Ga<sub>3</sub>B<sub>3</sub>N<sub>5</sub>P (space group No. 156) by r²SCAN+rVV10 -> electronic density of states near the Fermi level (within about 0.4 eV) 0.114 states/eV per atom
TiRe<sub>3</sub>S<sub>4</sub>Te<sub>4</sub> (space group No. 160) by LDA -> electronic density of states near the Fermi level (within about 0.4 eV) 0.492 states/eV per atom
As<sub>3</sub>Ga<sub>3</sub>N<sub>4</sub>Sb<sub>2</sub> (space group No. 156), lattice parameters set to In<sub>3</sub>Ga<sub>3</sub>N<sub>4</sub>Sb<sub>2</sub> values by rVV10 -> electronic density of states near the Fermi level (within about 0.4 eV) 0.331 states/eV per atom
ZrTaTi<sub>6</sub>Si<sub>8</sub> (space group No. 25), pressurized to 4 GPa by r2SCAN -> electronic density of states near the Fermi level (within about 0.4 eV) 0.531 states/eV per atom
W<sub>6</sub>CdSiSe<sub>6</sub> (space group No. 174) by LDA -> electronic density of states near the Fermi level (within about 0.4 eV) 0.342 states/eV per atom
Co<sub>5</sub>SbO<sub>12</sub> (space group No. 12), strained +1.5% in shear between [010] and [001] by PBE+D3(BJ) -> electronic density of states near the Fermi level (within about 0.4 eV) 0.619 states/eV per atom, degree of spin polarisation around E<sub>F</sub> -68.63 %, largest local spin magnetic moment μ<sub>spin</sub> 0.679 μB, strain-induced change in total energy 0.099 meV atom⁻¹, shear stress τ 0.191 GPa
Pb<sub>2</sub>Ge<sub>5</sub>Si<sub>5</sub> (space group No. 156) by revPBE -> electronic density of states near the Fermi level (within about 0.4 eV) 0.116 states/eV per atom
PdNi<sub>5</sub>Al<sub>6</sub> (space group No. 12), -1.5% (010) biaxial strain by LDA -> electronic density of states near the Fermi level (within about 0.4 eV) 0.404 states/eV per atom
Ni<sub>2</sub>SSe (space group No. 115) by PBEsol -> electronic density of states near the Fermi level (within about 0.4 eV) 1.054 states/eV per atom
Ti<sub>3</sub>Mo<sub>3</sub>Co<sub>7</sub> (space group No. 160) by r2SCAN -> electronic density of states near the Fermi level (within about 0.4 eV) 1.280 states/eV per atom
W<sub>2</sub>MoCrC<sub>4</sub> (space group No. 8) by WC -> electronic density of states near the Fermi level (within about 0.4 eV) 0.246 states/eV per atom
ScTaSbP (space group P-6m2), P-6m2 order with 5% unlike pairs by PBEsol -> electronic density of states near the Fermi level (within about 0.4 eV) 0.449 states/eV per atom, configurational energy relative to the ordered P-6m2 structure containing 30% unlike pairs 13.53 meV atom⁻¹
HfZrTi<sub>2</sub>Si<sub>8</sub> (space group No. 38), (001)-plane biaxial strain: +2%, cell clamped out of plane by AM05 -> electronic density of states near the Fermi level (within about 0.4 eV) 0.297 states/eV per atom
Mn<sub>3</sub>SnN (space group No. 166) by r2SCAN -> electronic density of states near the Fermi level (within about 0.4 eV) 0.401 states/eV per atom, largest local spin magnetic moment μ<sub>spin</sub> 3.259 μB; vs expt.: Mn3SnN (Pm-3m): ordered moment = 2.5 μB (powder, for Mn, 250 K, neutron diffraction)
In<sub>3</sub>Au<sub>2</sub>CuSn<sub>6</sub> (space group No. 164) by revPBE -> electronic density of states near the Fermi level (within about 0.4 eV) 0.412 states/eV per atom
HfVO<sub>4</sub> (space group No. 109) by PBEsol -> electronic density of states near the Fermi level (within about 0.4 eV) 0.363 states/eV per atom, degree of spin polarisation around E<sub>F</sub> 98.44 %, largest local spin magnetic moment μ<sub>spin</sub> 1.168 μB